{"formula": "Y3BiO4S2", "sg": "Amm2", "xc": "DFT (PBE)", "remark": "doubtful: it includes the strain energy of another functional's geometry", "formation energy per atom [eV atom⁻¹]": -2.5}
{"formula": "wurtzite InP (10-10) surface", "case": "film thickness 3.6 Å", "xc": "DFT (PBE)", "EA [eV]": 3.6, "measured": "InP (cubic, F-43m): electron affinity = 4.4 eV"}
{"formula": "monoclinic Ag2Li", "sg": "P2/m, #10", "xc": "DFT (PBEsol)", "formation energy per atom [eV atom⁻¹]": -0.1}
{"formula": "In3Al2P5", "sg": "I-4m2", "xc": "DFT (PBEsol)", "bulk modulus [GPa]": 75}
{"formula": "tetragonal H5K3Zn", "sg": "I4/mcm, #140", "case": "neutral missing Zn atom, 36-atom cell, chemical potentials of the pure elements", "xc": "MACE-MPA-0 (machine-learned potential)", "defect formation enthalpy ΔHf [eV]": 2.2}
{"formula": "TiVSi4", "sg": "P21/m", "xc": "DFT-LDA", "electronic DOS in a window of about ±0.4 eV centered on the Fermi energy [states/eV per atom]": 0.517}
{"formula": "2H-WTe2", "sg": "P63/mmc", "xc": "rev-vdW-DF2", "cell parameter a [Å]": 3.536, "unit cell dimension c [Å]": 14.12}
{"formula": "monoclinic ordered Zr0.5Ti0.5O2", "sg": "P2_1/m, #11", "xc": "r2SCAN meta-GGA", "cell parameter a [Å]": 6.208, "lattice parameter b [Å]": 3.861, "unit cell dimension c [Å]": 9.402, "theoretical density [g cm⁻³]": 2.994, "average distance from each atom to its closest neighbor [Å]": 1.891, "β (conventional cell) [°]": 91.91, "measured": "Zr0.5Ti0.5O2 (orthorhombic, Pbcn): density = 5.15 g/cm³ (theoretical density from unit cell)"}
{"formula": "monoclinic ordered Sr0.5Ca0.5Cd2Sb2", "sg": "C2/m, #12", "xc": "AM05", "remark": "doubtful: it includes the strain energy of another functional's geometry", "formation energy per atom [eV atom⁻¹]": -0.5}
{"formula": "rhombohedral Al3O6Sc", "sg": "R3, #146", "case": "neutral Sc on the Al site (site 1 of 3), 40-atom cell, chemical potentials of the pure elements", "xc": "DFT (PBE)", "defect formation enthalpy ΔHf [eV]": -0.6}
{"formula": "baddeleyite-type HfO2 (001) surface", "case": "film thickness 10.5 Å", "xc": "DFT (PBEsol)", "remark": "doubtful: it includes the strain energy of another functional's geometry", "surface energy σ [J/m²]": 1.7}
{"formula": "FeB-type TiSi", "sg": "Pnma", "xc": "r2SCAN meta-GGA", "electronic DOS in a window of about ±0.4 eV centered on the Fermi energy [states/eV per atom]": 0.371}
{"formula": "monoclinic Ba2LaO6Ta (010) surface", "sg": "C2/m, #12", "case": "film thickness 12.1 Å", "xc": "RPBE", "IP [eV]": 4.8}
{"formula": "orthorhombic ordered Sn0.5Ge0.5O2", "sg": "Cmmm, #65", "xc": "rigid-ion Morse (force field)", "volume [Å^3/atom]": 11}
{"formula": "MoSeTe", "sg": "Pm", "xc": "PBE+D3(BJ)", "cell parameter a [Å]": 6.131, "lattice parameter b [Å]": 3.357, "unit cell dimension c [Å]": 12.90, "theoretical density [g cm⁻³]": 7.577, "average distance from each atom to its closest neighbor [Å]": 2.601, "β (conventional cell) [°]": 92.56}
{"formula": "FeSi-type CoSi (001) surface", "case": "film thickness 13.3 Å", "xc": "DFT-LDA", "work function [eV]": 4.8, "measured": "CoSi (P213): work function = 4.87 eV (polycrystal)"}
{"formula": "IrCuAl2", "sg": "Cmme", "case": "(110) surface, 10.8 Å film", "xc": "r2SCAN+SOC", "electronic DOS in a window of about ±0.2 eV centered on the Fermi energy [states/eV per atom]": 0.297}
{"formula": "monoclinic GeNiPd2PtSi3", "sg": "Pm, #6", "xc": "LAK", "electronic DOS in a window of about ±0.4 eV centered on the Fermi energy [states/eV per atom]": 0.253}
{"formula": "InGaAl2O6", "sg": "Cm", "case": "neutral O vacancy (next to 1 Al and 2 Ga), 30-atom cell", "xc": "DFT (PBEsol)", "mean outward relaxation of the nearest neighbours around the defect [Å]": -0.085, "max. displacement of host atoms [Å]": 0.247}
{"formula": "ilmenite-type GeMgO3", "sg": "R-3, #148", "xc": "r2SCAN meta-GGA", "remark": "doubtful: it includes the strain energy of another functional's geometry", "formation energy per atom [eV atom⁻¹]": -2.4, "measured": "GeMgO3 (phase not stated): formation enthalpy = -1208.3 kJ/mol (298 K)"}
{"formula": "orthorhombic BP", "sg": "Imm2, #44", "case": "neutral missing B atom, biaxially strained by -1.2% in the (110) plane, cell of 32 atoms", "xc": "PBE+D3(BJ)", "remark": "doubtful: the moment doesn't fit the electron count, so bands are partly filled on this k-mesh", "theoretical largest energy gap near the Fermi level [eV]": 0.260, "theoretical ε(lowest unoccupied) − ε(highest occupied) [eV]": 0.000, "measured": "undoped BP (F-43m): band gap = 2.0 eV (298 K)"}
{"formula": "monoclinic ordered CdSe0.8Te0.2", "sg": "Cm, #8", "case": "Bi replacing Cd (next to 4 Se), 1 out of 15", "xc": "r2SCAN meta-GGA", "remark": "doubtful: it includes the strain energy of another functional's geometry", "ΔE_sub [eV]": 2.3}
{"formula": "tetragonal FeLaPtSi2", "sg": "I-4m2, #119", "xc": "DFT (PBE)", "electronic DOS in a window of about ±0.2 eV centered on the Fermi energy [states/eV per atom]": 0.558}
{"formula": "bcc Fe (110) surface", "sg": "Im-3m, #229", "case": "film thickness 16.0 Å", "xc": "MACE-MPA-0 (machine-learned potential)", "surface energy σ [J/m²]": 2.3, "measured": "Fe (bcc, Im-3m): mean surface energy = 2.1 J/m²"}
{"formula": "triclinic I5La3Si (001) surface", "sg": "P-1, #2", "case": "film thickness 9.1 Å", "xc": "HSE06 hybrid DFT", "EA [eV]": 3.2}
{"formula": "ThCr2Si2-type BaRh2As2", "sg": "I4/mmm", "case": "Al substituting for As, 1 in 10", "xc": "r2SCAN meta-GGA", "electronic DOS in a window of about ±0.4 eV centered on the Fermi energy [states/eV per atom]": 0.602}
{"formula": "rhombohedral Al2CS (11-20) surface", "sg": "R3m, #160", "case": "film thickness 10.4 Å", "xc": "PBEsol+D3(BJ)", "IP [eV]": 4.8}
{"formula": "monoclinic ordered Na0.5Li0.5AlSi2O6", "sg": "C2, #5", "xc": "DFT (PBEsol)", "theoretical band gap [eV]": 5.4}
{"formula": "orthorhombic Co2Si (100) surface", "case": "film thickness 9.8 Å", "xc": "r2SCAN meta-GGA", "remark": "doubtful: it includes the strain energy of another functional's geometry", "surface energy σ [J/m²]": 2.3}
{"formula": "WMoSSe3", "sg": "P3m1", "xc": "optB88-vdW", "theoretical largest energy gap near the Fermi level [eV]": 0.711, "theoretical ε(lowest unoccupied) − ε(highest occupied) [eV]": 0.711}
{"formula": "Al", "sg": "R-3m", "xc": "r2SCAN meta-GGA", "cell parameter a [Å]": 7.091, "unit cell dimension c [Å]": 19.29, "theoretical density [g cm⁻³]": 1.920, "average distance from each atom to its closest neighbor [Å]": 2.608, "shortest interatomic distance [Å]": 2.541, "measured": "Al (cubic, Fm-3m): density = 2.7 g/cm³ (293 K)"}
{"formula": "alpha-quartz SiO2", "sg": "P3221", "xc": "DFT (PBE)", "volume [Å^3/atom]": 13, "measured": "volume = 12.56 Å³/atom (298 K, diffraction)"}